Calculated properties

## ZrOS (space group R3̄m)
r²SCAN results
enthalpy of formation: -2.7 eV per atom

## ZrCo₂Si₂ (space group I4/mmm)
r²SCAN results
magnetic moment: 0.0 μ_B/atom

## ScNb4GaSi2 (space group C2/m)
a learned potential, which relaxed it where DFT didn't results
relaxed volume (MLIP only): 16.68 Å³/atom
formation energy (MLIP relaxation, no DFT): -0.619 eV per atom
ΔE_hull from MLFF-only structural relaxation: 39 meV atom⁻¹

## ordered PdTe₁.₅Se₁.₅ (space group R3̄m)
r²SCAN+rVV10 results
atomic volume: 23 Å³/atom

## NaCl-type NaBr
DD-RSH-CAM with spin-orbit coupling results
computed bandgap energy: 7.3 eV
measured: band gap = 7.7 eV (single crystal)

## Th₃InN (space group Pm3̄m)
r²SCAN results
magnetic moment: 0.0 μ_B/atom

## perovskite SrSnO₃ (space group Pnma), carriers: holes
HSE06 results
smallest HSE06 direct gap between the top two valence bands near the band edge: 0.00 eV

## TiSnO₄ (space group Cmmm)
HSE06 results
computed smallest valence-to-conduction band separation at the same k-point: 3.69 eV

## In₄Sn (space group R3̄m), wavelength: 633, thickness: 10
r²SCAN results
spectrally averaged (400–700 nm) volume-normalised absorption of a small nanosphere in water: 4.9 μm² per μm³
spectrally averaged (700–1350 nm) volume-normalised absorption of a small nanosphere in water: 1.6 μm² per μm³
⟨ε2^inter⟩ (λ = 800–2500 nm): 52.6

## Hf₃Ir (space group I4̄2m)
r²SCAN results
remark: the magnetic order is undecided
maximum local magnetic moment: 0.09 μ_B
magnetization: 0.03 T
magnitude of the spin polarization at the Fermi level: 6 %
min(E_non-FM) − EFM: 3 meV per magnetic atom

## Tb3CuGeO7 (space group P63)
r²SCANh results
ρ_calc: 8.29 g cm⁻³

## Sb₂SeS₂ (space group P3m1)
r²SCAN results
εs: 144

## TlCuSe₂ (space group P4̄m2)
r²SCAN+rVV10 results
ρ_calc: 6.99 g cm⁻³
ΔE vs. competing phases: 16 meV atom⁻¹
atomisation energy per atom: 3.25 eV per atom
DOS at EF: 0.08 per eV per atom
measured: TlCuSe2 (chalcopyrite, I-42d): density = 7.08 g/cm³

## Hf3H2F10 (space group P-1)
r²SCAN results
εs: 12

## WOClF (space group Immm)
r²SCAN+rVV10 results
ρ_calc: 6.54 g cm⁻³
ΔE vs. competing phases: 43 meV atom⁻¹
atomisation energy per atom: 5.34 eV per atom
DOS at EF: 0.27 per eV per atom

## KCaBr₃ (space group Cmcm)
r²SCAN+rVV10 results
lowest optical phonon frequency ω_opt(Γ): 43 cm-1
highest Γ-point phonon frequency including LO–TO splitting: 254 cm-1
mean polar phonon frequency: 95 cm-1

## BaCu4As2 (space group Cmmm)
r²SCAN+rVV10 results
atomic volume: 18 Å³/atom
measured: BaCu4As2 (R-3m): volume = 18.09 Å³/atom (diffraction)

## Li₂TiWO₆ (space group R3)
HSE06 results
computed bandgap energy: 5.2 eV

## Ba₂ScVO₆ (space group Fm3̄m)
r²SCAN results
atomic volume: 13 Å³/atom

## NaBaNiGa (space group Cmcm)
r²SCAN results
ρ_calc: 3.75 g cm⁻³
ΔE vs. competing phases: 34 meV atom⁻¹
atomisation energy per atom: 2.90 eV per atom
DOS at EF: 0.50 per eV per atom

## K₂Cd₃Tl (space group P4₃32)
r²SCAN results
enthalpy of formation: -0.1 eV per atom

## TaNI₂ (space group Imm2)
a learned potential, on a structure that the potential relaxed and DFT didn't results
volume of the MLFF-optimized structure without DFT optimization: 27.48 Å³/atom
ΔEf with both energy and relaxation from an ML potential instead of DFT: -0.356 eV per atom
ML-potential decomposition energy (negative if stable, structure relaxed by the potential and not by DFT): 383 meV atom⁻¹

## LiYAl₂ (space group Fm3̄m)
r²SCAN results
ρ_calc: 3.08 g cm⁻³
ΔE vs. competing phases: 204 meV atom⁻¹
atomisation energy per atom: 3.45 eV per atom
DOS at EF: 0.28 per eV per atom

## KTmPb₂ (space group P4/mmm), nonmagnetic calculation
r²SCAN results
atomic volume: 31 Å³/atom

## Nb3TeI7 (space group P3m1)
r²SCAN+rVV10 results
ρ_calc: 6.07 g cm⁻³
ΔE vs. competing phases: -39 meV atom⁻¹
atomisation energy per atom: 3.67 eV per atom

## RbBaAs (space group F4̄3m), element: Ba
PET-OMAD, harmonic (on a structure that the potential relaxed and DFT didn't) results
wavenumber of the lowest-lying q = 0 optical phonon computed with an ML potential (negative for an unstable mode): 90 cm-1
MLIP highest zone-center phonon frequency without the non-analytical correction: 116 cm-1
lowest cell-doubling zone-boundary phonon frequency (MLIP, imaginary modes shown as negative): 23 cm-1
largest imaginary phonon frequency from a machine-learning potential (given as negative, 0 if none): 0 cm-1
maximum phonon frequency (machine-learning potential): 141 cm-1
⟨ωph⟩ (ML potential): 81 cm-1

## Ba₃Ti₃O₆(BO₃)₂ (space group P6̄2m)
r²SCAN results
enthalpy of formation: -3.2 eV per atom

## A15 Nb₃Sn, nonmagnetic calculation
r²SCAN results
enthalpy of formation: -0.2 eV per atom
measured: NbSn0.3333 (alloy, Pm-3n): formation enthalpy = -0.1678 eV/atom (298 K, Knudsen effusion mass spectrometry at high temperature)

## Br2Cl (space group C2)
r²SCAN+D4 results
enthalpy of formation: -0.1 eV per atom

## Sc2RuHg (space group P4/mmm)
r²SCAN, for the best-conducting or the mean polarisation results
remark: above a zero of ε1 at 2.25 eV that is too damped to count
Epl of the lowest plasmon mode (best-conducting or average polarization): 12.58 eV

## K₂PdSeS (space group C2/m)
r²SCAN+rVV10 results
εs: 9

## Pt4Al5Si3 (space group P-43m), wavelength: 532, thickness: 10
PBEsol results
lowest of the three principal plasma energies: 5.63 eV
energy width ΔE of the transparent range above the lowest plasmon resonance: 0.00 eV
spectral reflectance at 532 nm: 26 %
localised surface plasmon Q factor (−ε1/ε2) for 532 nm light: 0.00
L*: 72
CIELAB a*: 29